Computed values

anatase-type zirconia (space group I4₁/amd, No. 141) was studied in rigid-ion Morse (force field), where its volume per atom equals 14.2 Å^3/atom. Measurements on ZrO2 (P21/c) find a volume of 11.74 Å³/atom (diffraction). Within DFT-PBEsol, tetragonal Zr₃CuZn₂ (space group P4/mmm, No. 123) is found to have a volume per atom of 17.5 Å^3/atom. rhombohedral calcium titanate (space group R-3, No. 148) was studied in MS-PBEl, where its volume per atom equals 12.5 Å^3/atom. In experiments on CaTiO3 (Pnma), the volume is 11.18 Å³/atom (diffraction). SrPdIn (space group P-6m2) was studied in SevenNet-l3i5 (machine-learned potential) (remark: doubtful: it relaxed to a cell whose proportions differ from the given one's by over 8%), where its volume per atom equals 26.8 Å^3/atom. cubic CaLaPdZn (space group F-43m, No. 216) was studied in revTPSS, where its volume per atom equals 23.4 Å^3/atom. Within SevenNet-l3i5 (machine-learned potential), rhombohedral Mg₃Nb₂ (space group R-3m, No. 166) is found to have a volume per atom of 21.1 Å^3/atom. TaZnGaSi (space group I-4m2) was studied in DFT-HSE06, where its volume per atom equals 15.0 Å^3/atom. Within DFT-r2SCAN, HgSb2Se2Cl2 (space group C2/m) (+0.8% biaxial strain in the (001) plane) is found to have a volume per atom of 29.8 Å^3/atom. rhombohedral VSnO₂ (space group R-3m, No. 166) was studied in SevenNet-l3i5 (machine-learned potential), where its volume per atom equals 14.4 Å^3/atom. Within MS2, tetragonal ordered Cd₀.₅Mg₀.₅S (space group P4/mmm, No. 123) is found to have a volume per atom of 19.0 Å^3/atom. Zr4CuGa (space group I422) was studied in PET-OMat-S (machine-learned potential), where its volume per atom equals 19.8 Å^3/atom. Sr2Mg2PdPtSi4 (space group C222) (+1.5% biaxial strain in the (100) plane) was studied in rVV10, where its volume per atom equals 20.5 Å^3/atom.